With PET-OMat-S (machine-learned potential), we obtain for Be1 Cd4 S1 Se4 [Imm2] an incompressibility of 51 GPa.
Calculations on Cu1 F6 Sn1 [P$\bar{1}$] (-3% [010] uniaxial strain) with GGA-PBEsol yield a magnetization M of 0.12 μ_B/atom.
With optB88-vdW, we obtain for S1 Ti2 [P6$_{3}$/mmc] a V/N of 16.2 Å³/atom. As measured, S1 Ti2 (Pnnm) has a volume of 14.72 Å³/atom (diffraction).
Calculations on Al1 Bi2 In4 Sb3 [P1] with r²SCAN yield an enthalpy of formation of -0.17 eV atom⁻¹.
With PET-OMat-S (machine-learned potential), we obtain for ordered MgSe$_{0.5}$Te$_{0.5}$ [I$\bar{4}$2d] a lattice thermal conductivity at room temperature, averaged over x, y and z of 8.847 W/m·K, a κ$_{lat}$ ⊥ c at room temperature of 9.005 W/m·K, a phonon thermal conductivity along the c-axis at room temperature of 8.532 W/m·K and an average lattice thermal conductivity of the isotopically pure crystal at room temperature of 9.159 W/m·K.
Calculations on ordered Mg$_{0.2}$Cd$_{0.8}$Te$_{0.2}$S$_{0.8}$ [Imm2] with BEEF-vdW yield a V/N of 27.9 Å³/atom.
Calculations on TaV3CN3 [P4mm] with GGA-PBEsol yield a lowest ω$_{opt}$(Γ) (< 0 if imaginary) of 87.39 cm^-1.
With TPSSh, we obtain for ordered In$_{0.4}$Ga$_{0.2}$Al$_{0.4}$Sb [I$\bar{4}$m2] a calculated bandgap of 0.91 eV.
With HSEsol, we obtain for ordered BiSI$_{0.75}$Cl$_{0.25}$ [P3m1] a calculated bandgap of 2.27 eV.
Calculations on N1 Re3 [P$\bar{6}$m2] with r²SCAN yield a mean density of states in a window of roughly ±0.4 eV centred on E$_{F}$ of 0.415 states/eV per atom.
Calculations on Re1 S4 Sn1 [Cm] with r²SCAN+rVV10 yield a crystal density of 5.889 g/cm^3, an average nearest-neighbor distance of 2.425 Å, a length of lattice vector a of 12.21 Å, a b of 3.291 Å, a unit cell dimension c of 6.199 Å and a β (conventional cell) of 101.3 deg.
Calculations on Sr2Ga2Al2TeS7 [Cm] (-1.2% uniaxial strain along [100]) with GGA-PBEsol (remark: without LO-TO splitting) yield an ω$_{max}$(Γ) of 458 cm^-1.